Q: What does LDA give for cyclohexaselenium (Se) (external pressure of 2 GPa) (remark: without LO-TO splitting)?
A: The highest-frequency Γ mode without LO–TO splitting is 188 cm^-1.
In the lab, Se (trigonal, P3121) at ambient pressure shows a highest zone-centre phonon of 237 cm⁻¹ (A1 Raman).

Q: What does MACE-MPA-0 (machine-learned potential) give for MgCaSe2 (P4/mmm) (remark: without LO-TO splitting)?
A: The highest-frequency Γ mode without LO–TO splitting is 217 cm^-1.

Q: What does LDA give for Pb3SrSe4 (Cmmm) (remark: without LO-TO splitting)?
A: The highest-frequency Γ mode without LO–TO splitting is 152 cm^-1.

Task: estimate the HSE06 result for Ga2Ag2STe3 (C2) (external pressure of 3 GPa) (remark: without LO-TO splitting).
Answer: highest-frequency Γ mode without LO–TO splitting 346 cm^-1

Q: What does PET-OMat-S (machine-learned potential) give for Al4BAs5 (R3m) (remark: without LO-TO splitting)?
A: The highest-frequency Γ mode without LO–TO splitting is 615 cm^-1.

Q: What does r2SCAN+D3(BJ)-ATM give for KAsF4 (C2) (biaxial ε∥ = +1.5%, (001) plane) (remark: without LO-TO splitting)?
A: The highest-frequency Γ mode without LO–TO splitting is 618 cm^-1.

Q: What does HSE06 give for AlCsF4 (P4/mmm) (at the lattice parameters of RbAlF4) (remark: without LO-TO splitting)?
A: The highest-frequency Γ mode without LO–TO splitting is 708 cm^-1.

Task: estimate the PET-OMAD-S (machine-learned potential) result for VTiTa2Si4 (Pmm2) (remark: without LO-TO splitting).
Answer: highest-frequency Γ mode without LO–TO splitting 430 cm^-1

Task: estimate the r²SCAN result for NiPt2CoSi2 (R3m) (biaxial ε∥ = +1.5%, (0001) plane) (remark: without LO-TO splitting).
Answer: highest-frequency Γ mode without LO–TO splitting 375 cm^-1

Task: estimate the GGA-PBEsol result for V2Mn3Al (Cmmm) (+0.8% uniaxial strain along [100]) (remark: doubtful; without LO-TO splitting).
Answer: highest-frequency Γ mode without LO–TO splitting 423 cm^-1

Q: What does r²SCAN give for PtRhMoW (Pmmm) (remark: without LO-TO splitting)?
A: The highest-frequency Γ mode without LO–TO splitting is 214 cm^-1.

Q: What does r²SCAN give for Pt3Nb (Pm-3m) (remark: without LO-TO splitting)?
A: The highest-frequency Γ mode without LO–TO splitting is 166 cm^-1.

Q: What does r²SCAN give for SrLi2GeS4 (I-42m) (remark: without LO-TO splitting)?
A: The highest-frequency Γ mode without LO–TO splitting is 396 cm^-1.

Q: What does MACE-MPA-0 (machine-learned potential) give for GaTi6O (R-3) (remark: without LO-TO splitting)?
A: The highest-frequency Γ mode without LO–TO splitting is 469 cm^-1.

Q: What does GGA-PBEsol give for Sn3Si7 (I-4m2) (at the lattice parameters of Ge3Si7) (remark: without LO-TO splitting)?
A: The highest-frequency Γ mode without LO–TO splitting is 540 cm^-1.

Q: What does BEEF-vdW give for NbCu2 (I4/mmm) (remark: without LO-TO splitting)?
A: The highest-frequency Γ mode without LO–TO splitting is 210 cm^-1.

Q: What does MACE-MPA-0+D3(BJ) (machine-learned potential) give for Sc2O3 (C2/m) (remark: without LO-TO splitting)?
A: The highest-frequency Γ mode without LO–TO splitting is 642 cm^-1.
As measured, Sc2O3 (Ia-3) has a highest zone-centre phonon of 669 cm⁻¹ (powder, Raman).

Task: estimate the r2SCAN+D3(BJ)-ATM result for layered NbLiO2 (uniaxial strain ∥ [11-20]: -3%) (remark: without LO-TO splitting).
Answer: highest-frequency Γ mode without LO–TO splitting 736 cm^-1

Q: What does HSE06 give for IrPtSi (P4/nmm) (remark: without LO-TO splitting)?
A: The highest-frequency Γ mode without LO–TO splitting is 521 cm^-1.

Q: What does GGA-PBEsol give for Ge3SeTe2 (Immm) (remark: without LO-TO splitting)?
A: The highest-frequency Γ mode without LO–TO splitting is 144 cm^-1.

Q: What does LDA give for AlB2 (P6/mmm) (-1% uniaxial strain along [0001]) (remark: without LO-TO splitting)?
A: The highest-frequency Γ mode without LO–TO splitting is 1004 cm^-1.
Experimentally, unstrained AlB2 (hexagonal AlB2-type, P6/mmm) has a highest zone-centre phonon of 980 cm⁻¹ (Raman scattering).

Q: What does r²SCAN give for MgZnO2 (Pmn21) (remark: without LO-TO splitting)?
A: The highest-frequency Γ mode without LO–TO splitting is 600 cm^-1.

Q: What does PET-OMAD-S (machine-learned potential) give for Al4InAs3Sb2 (Imm2) (remark: without LO-TO splitting)?
A: The highest-frequency Γ mode without LO–TO splitting is 350 cm^-1.

Q: What does rVV10 give for GeAsSe (Pnna) (biaxial ε∥ = -3%, (001) plane) (remark: without LO-TO splitting)?
A: The highest-frequency Γ mode without LO–TO splitting is 307 cm^-1.

Task: estimate the SevenNet-0+D3(BJ) (machine-learned potential) result for CuInS2 (P3m1) (remark: without LO-TO splitting).
Answer: highest-frequency Γ mode without LO–TO splitting 321 cm^-1
In experiments on CuInS2 (I-42d), the highest zone-centre phonon is 328 cm⁻¹ (infrared spectroscopy).

Q: What does GGA-PBEsol give for SnZnPb2Se4 (R-3m) (remark: without LO-TO splitting)?
A: The highest-frequency Γ mode without LO–TO splitting is 160 cm^-1.

Task: estimate the GGA-PBEsol result for IrCoHf2Zr2Si4 (C222) (remark: without LO-TO splitting).
Answer: highest-frequency Γ mode without LO–TO splitting 523 cm^-1

Q: What does r²SCAN give for CdSnSiO5 (C2/c) (at 4 GPa) (remark: without LO-TO splitting)?
A: The highest-frequency Γ mode without LO–TO splitting is 977 cm^-1.

Q: What does optB88-vdW give for GeSi3 (P2/m) (remark: without LO-TO splitting)?
A: The highest-frequency Γ mode without LO–TO splitting is 488 cm^-1.
In the lab, Si0.75Ge0.25 (diamond-type random alloy, Fd-3m) shows a highest zone-centre phonon of 502 cm⁻¹ (film, 300 K, Raman scattering).

Task: estimate the HSE06 result for Sr2NiZnN (P4/mmm) (remark: without LO-TO splitting).
Answer: highest-frequency Γ mode without LO–TO splitting 635 cm^-1

Task: estimate the r²SCAN result for Lu2Sn2O7 (Fd-3m) (remark: without LO-TO splitting).
Answer: highest-frequency Γ mode without LO–TO splitting 764 cm^-1

Task: estimate the GGA-PBEsol result for Pt4Ta (I4/m) (remark: without LO-TO splitting).
Answer: highest-frequency Γ mode without LO–TO splitting 157 cm^-1